formula, space group, system, functional, computed energy gap [eV], lab value
C3H6MoN2O6, P21/m, at 3 GPa, r²SCAN, 2.92, -
Lu3IrO6, R-3, -, HSE06, 3.95, -
Cr-Cu compound CrCu3, Pmmn, on the lattice of CrRh3, r²SCAN, 0.00, -
magnesium gallium tin oxide (MgGa2SnO6), R3, -, HSE06, 4.26, -
C2N2Te3, Pnma, -, DD-RSH-CAM, 2.92, -
C6H3Cl2NO2, P21/m, at 6 GPa, evGW0@r²SCAN, 4.39, -
Sc-Li compound Sc3Li4, I4/mmm, -, PBEsol, 0.00, -
In2CO, R-3m, -, HSE06, 0.00, -
Ti-W-Al compound Ti2WAl, P4/mmm, -, PBEsol, 0.00, -
CuAgCdSiSe2Te2, P1, on the lattice of CuAgCdGeSe2Te2, HSE06, 1.14, -
TlSbF8, Amm2, -, HSE06, 2.85, -
InAl2P2Sb, Imm2, -, PBE0, 1.83, -
lead hafnium tin oxide (Pb2HfSnO6), Fm-3m, -, HSE06, 3.71, -
OF2, I41/amd, at 0.5 GPa, PBEsol+D3, 2.59, -
Sc2NbSbO8, Cmmm, -, mTASK, 2.83, -
VNbCN, C2/m, at 12 GPa, r²SCAN, 0.00, -
calcium lutetium titanium phosphide (CaLu2TiP4), P2/m, -, r²SCAN, 0.00, -
tungsten molybdenum niobium selenide (WMo2NbSe8), P3m1, -, HSE06+D3(BJ), 0.00, -
LaMn2GeSi, I4mm, +0.5% biaxial strain in the (001) plane, WC, 0.00, -
La12PdAuIn4, P-62m, -0.75% biaxial strain in the (0001) plane, HSE06, 0.00, -
Ru-Co-Pt-Ni compound Ru3CoPtNi, P4mm, -, r²SCAN, 0.00, -
zinc gallium tin oxide (ZnGa2SnO6), R3, +2% uniaxial strain along [11-20], DSH, 4.66, -
cobalt chloride (CoCl2), P-3m1, -, QSGW, 7.70, "CoCl2 (R-3m): optical gap = 3.35 eV (single crystal, charge-transfer absorption edge)"
La8Pt2Se2TeS3, C2/m, -2.25% biaxial strain in the (100) plane, r²SCAN+SOC, 0.00, -